Computed values

| formula | symmetry | case | functional | volume [A^3/atom] | observed |
|---|---|---|---|---|---|
| Cu2CaSiSSe3 | Cm | - | PET-OMat-S (machine-learned potential) | 22.5 | - |
| Ba6ScPbO2 | I4/mmm | - | PBEsol | 31.9 | - |
| A15 Ti3Ir | - | uniaxial strain ∥ [001]: +2% | HSE06 | 15.5 | unstrained Ti3Ir (Pm-3n): volume 15.64 Å³/atom (diffraction) |
| NaRa2ReO6 | Fm-3m | - | revTPSS | 15.0 | - |